Calculated properties

compound, symmetry, system, theory, remark, calculated smallest direct gap [eV], experimental value
GaSe, -, "nanosheet, uniaxial strain ε_xx = +1.6%, x ∥ shortest lattice vector", HSEsol, -, 2.940, -
CaFe2ZrO6, R3, -, GGA-PBE, -, 0.821, -
ordered W₀.₂₅Mo₀.₇₅Se₀.₇₅Te₁.₂₅, P3m1, under +3.38% shear between [1-100] and [0001], HSE06@PBE, -, 1.065, -
ordered Hf₀.₇₅Zr₀.₂₅O₂, P-4m2, (100) in-plane biaxial strain of -0.8%, PBE0@PBE, -, 7.045, -
Ta₃VN₄O₄, Cm, using the Ta₃NbN₄O₄ cell parameters, r²SCAN, -, 1.526, -
ZrTi₂O₆, C2, (100) in-plane biaxial strain of -0.75%, DFT-LDA, -, 3.752, -
NaNbS₂, P6₃/mmc, -, GW (G0W0 from PBEsol), -, 1.785, -
ordered MoS₁.₅Se₀.₅, P3m1, -2% uniaxial deformation along [0001], PBE+D2, -, 1.293, -
GeSi₂N₄, Pm, "ε = +1.5% along [100], all other strain components zero", HSE06@PBE, -, 4.902, -
Zn5S2Se2Te, I-4m2, -, PBEsol0, -, 2.753, -
Ga₂O₃, P-3m1, -, mBJ, -, 4.530, "Ga2O3 (β, C2/m): smallest direct gap = 4.9 eV (ARPES)"
SnPtS4, C2/m, -1% biaxial strain in the (100) plane, DFT-LDA, -, 1.167, -
TiPtSi, F-43m, -, GW (G0W0 from PBE), -, 2.400, -
Ga₂AlN₃, P3m1, (0001) in-plane biaxial strain of +2%, HSEsol, -, 3.361, "Ga2AlN3 (alloy, P63mc): band gap = 4.09 eV (film, photoluminescence peak)"
HfSnO4, Cmmm, -, DFT-LDA, -, 2.474, -
NaLiNb2O6, R3, -, HSE06@PBE, -, 5.110, -
lonsdaleite (C), P6₃/mmc, (0001) in-plane biaxial strain of +1.6%, GW (G0W0 from PBE), -, 6.379, "unstrained C (diamond, Fd-3m): smallest direct gap = 7.3 eV (Γ25'v to Γ15c)"
ordered Ba₀.₅Ca₀.₅HfO₃, Amm2, -, PBE0, -, 6.456, -
rhombohedral KNbO3, R3m, -, DFT-LDA, -, 3.298, -
Y6InGaN8, C2/m, -1.6% uniaxial strain along [010], DFT-LDA, -, 0.706, -
tetragonal perovskite SrHfO₃, -, (001) in-plane biaxial strain of +3%, HSE06@PBE, -, 5.736, "SrHfO3 (Pnma): band gap = 6.1 eV (film, spectroscopic ellipsometry)"
BaSi₂, Pnma, -, optB88-vdW, -, 0.807, "BaSi2 (Pnma): smallest direct gap = 1.39 eV (film, 500 nm, 295 K, direct absorption edge from photocurrent spectrum)"
PbCdS₂, P3m1, -, HSE06@PBE, -, 2.493, -
In₂AlP₂As, P3m1, at p = 2 GPa, HSE06@PBE, -, 1.709, -
In₂AuCl₃, P-3m1, -, GGA-PBE, -, 1.267, -
wurtzite AlSb, -, (0001) in-plane biaxial strain of +2.4%, HSE06@PBE, -, 1.066, unstrained AlSb (phase not stated): smallest direct gap = 2.2 eV (77 K)
LaOCl, P4/nmm, -, GW (G0W0 from PBE), -, 6.516, -
low quartz (SiO₂), -, -1.2% uniaxial deformation along [0001], GGA-PBE, -, 5.992, "unstrained SiO2 (P42/mnm): optical gap = 8.75 eV (single crystal, 290 K, optical absorption threshold)"
B1 AgI, -, -, DFT-LDA, doubtful: the gap is so narrow that the bands may be crossed or inverted, 2.537, AgI (P63mc): band gap = 2.8 eV
MoSSe, Cm, -2.4% biaxial strain in the (100) plane, PBE+D3(BJ), -, 1.034, -
AgSbSe₂, P3m1, -, GGA-PBE, -, 0.430, -
In₆Se₅S, -, "nanosheet, in-plane strain: +2.4%, biaxial", HSE06@PBE, -, 2.056, -